We ran DFT (PBE) on BaSiN2 (Cmce) (-1% uniaxial strain along [010]) and found that its elastic strain energy is 0.517 meV per atom and its tension-positive uniaxial stress is -0.981 GPa. We ran DFT (PBE) on Al2O3 (R-3) and found that its electron effective mass m* is 0.38 m_e. We ran PET-MAD-S 1.6 (machine-learned potential) on rhombohedral Cd2SSe (R-3m, rhombohedral) and found that its average volume per atom is 21.5 Å³/atom. When a sheet of SnPtS3Se is calculated with DFT-LDA, the ΔEf is -0.46 eV/atom. We ran DFT-LDA on tetragonal LaYAl2O6 (I-42m, tetragonal) (biaxially strained by -1.5% in the (001) plane) and found that its theoretical energy band gap is 3.40 eV. We ran r2SCAN meta-GGA on rhombohedral Cs2LiInCl6 (R-3m, rhombohedral) (biaxially strained by +1.6% in the (0001) plane) and found that its average volume per atom is 28.9 Å³/atom. Experiment gives unstrained Cs2LiInCl6 (R-3m) a volume of 28.02 Å³/atom (diffraction). When K2MnF4 (I4/mmm) is calculated with AM05, the maximum site-projected spin moment is 4.548 μB. When it is measured, the ordered moment is 4.54 μB (K2NiF4 type, single crystal, for Mn, 4.2 K, neutron scattering). We ran DFT (PBE) on cubic Co2PtGe (Fm-3m, cubic) and found that its ΔEf is 0.02 eV/atom. We ran DFT (PBEsol) on monoclinic AlSc3O6 (Cm, monoclinic) and found that its lowest zone-center optical phonon frequency (negative if imaginary) is 94.39 cm-1. When monoclinic YLuSi2O7 (C2, monoclinic) is calculated with DFT (PBEsol), the electron effective mass m* is 0.48 m_e. We ran LAK on rhombohedral SrZrO3 (R3m, rhombohedral) and found that its theoretical energy band gap is 4.09 eV. When trigonal CsKHfF6 (P3m1, trigonal) (biaxially strained by -1.2% in the (0001) plane) is calculated with PET-OMat-S (machine-learned potential), the elastic strain energy is 0.696 meV per atom and the mean in-plane stress (negative in compression) is -0.492 GPa. We ran PBE+U on orthorhombic Li2CoNiO4 (Imma, orthorhombic) and found that its lattice parameter a is 5.694 angstrom, its b is 5.746 angstrom and its c lattice constant is 8.230 angstrom. We ran DFT (PBE) on rhombohedral Zr2Si3C5 (R3m, rhombohedral) and found that its lowest zone-center optical phonon frequency (negative if imaginary) is -27.33 cm-1. When trigonal Pb6S5Se (P-3m1, trigonal) (+4.5% (0001) biaxial strain, out-of-plane dimension fixed) is calculated with r2SCAN meta-GGA, the theoretical Eg^dir is 0.944 eV. We ran DFT-LDA on cubic Cr (Im-3m, cubic) (pressure: 9 GPa) and found that its density of electronic states g(E) within roughly 0.2 eV on either side of the Fermi level is 0.673 states/eV per atom, its mean magnitude of the group velocity on the Fermi surface is 5.762 10⁵ m/s, its orientationally averaged unscreened plasma frequency is 7.971 eV and its ρ0λ averaged over transport directions is 5.171 10⁻¹⁶ Ω m². When HgCdSeTe (Pmm2) is calculated with DFT (PBEsol), the average volume per atom is 31.5 Å³/atom. When CaCdNi5Zn5 (P3m1) is calculated with DFT (PBEsol), the density of electronic states g(E) within roughly 0.4 eV on either side of the Fermi level is 0.637 states/eV per atom. When SrNi2Ge2 (I4/mmm) is calculated with DFT (PBEsol), the lattice parameter a is 4.131 angstrom, the c lattice constant is 10.18 angstrom, the ρ is 6.694 g/cm^3 and the mean nearest-neighbour distance is 2.532 angstrom. In experiments on SrNi2Ge2 (I4/mmm), a = 4.17, c = 10.25 Å. When zinc-blende AlSb is calculated with PET-MAD-S 1.6 (machine-learned potential), the average volume per atom is 29.6 Å³/atom. In the lab, AlSb (F-43m) shows a volume of 28.86 Å³/atom (diffraction). When monoclinic HfSiC2 (Cm, monoclinic) is calculated with DFT (PBE) (remark: doubtful: it includes the strain energy of another functional's geometry), the ΔEf is -0.09 eV/atom. We ran SevenNet-0 (machine-learned potential) on monoclinic SnGe3SeTe3 (Cm, monoclinic) (biaxially strained by +1% in the (001) plane) and found that its elastic strain energy is 1.074 meV per atom and its mean in-plane stress (negative in compression) is 0.585 GPa. When monoclinic Li2Mn3AlO8 (P2/c, monoclinic) is calculated with PBE+U, the lattice parameter a is 5.781 angstrom, the b is 5.957 angstrom, the c lattice constant is 9.926 angstrom and the β (conventional cell) is 124.3 °. When InGaS2 (P-6m2) is calculated with PBE+D3(BJ), the electron effective mass m* is 0.16 m_e. When rhombohedral GeS (R3m, rhombohedral) (biaxially strained by -4.5% in the (0001) plane) is calculated with DFT (PBEsol), the lattice parameter a is 3.590 angstrom, the ρ is 4.702 g/cm^3, the mean nearest-neighbour distance is 2.505 angstrom, the distance from sulfur to the closest atom in its first coordination shell is 2.505 angstrom and the out-of-plane strain ε⊥ for the (0001) orientation is 5.757 %. As measured, unstrained GeS (amorphous) has a density of 3.31 g/cm³ (freshly precipitated powder). When tetragonal PtFeCo (I4mm, tetragonal) is calculated with MACE-MPA-0 (machine-learned potential) (remark: doubtful: it relaxed to a cell whose proportions differ from the given one's by over 8%), the average volume per atom is 13.1 Å³/atom. When NbWMo2S8 (P3m1) is calculated with rev-vdW-DF2 (remark: doubtful), the density of electronic states g(E) within roughly 0.4 eV on either side of the Fermi level is 0.185 states/eV per atom. We ran MACE-MPA-0 (machine-learned potential) on Ta3Se8 (R-3) and found that its lowest zone-center optical phonon frequency (negative if imaginary) is -58.82 cm-1. When alpha-quartz GeO2 is calculated with HSE06 hybrid DFT, the theoretical Eg^dir is 5.397 eV. Experimentally, it has a band gap of 6.6 eV (hexagonal, quartz type). When tetragonal SrCdOsO4 (I4mm, tetragonal) is calculated with MACE-MPA-0 (machine-learned potential), the average volume per atom is 13.7 Å³/atom. When hexagonal SnO2 (P6_222, hexagonal) is calculated with PBEsol+D3(BJ) (remark: doubtful), the harmonic mean of the directional hole effective masses is 4.059 m_e. We ran SevenNet-0 (machine-learned potential) on trigonal CoAl2 (P-3m1, trigonal) and found that its compression modulus is 173 GPa.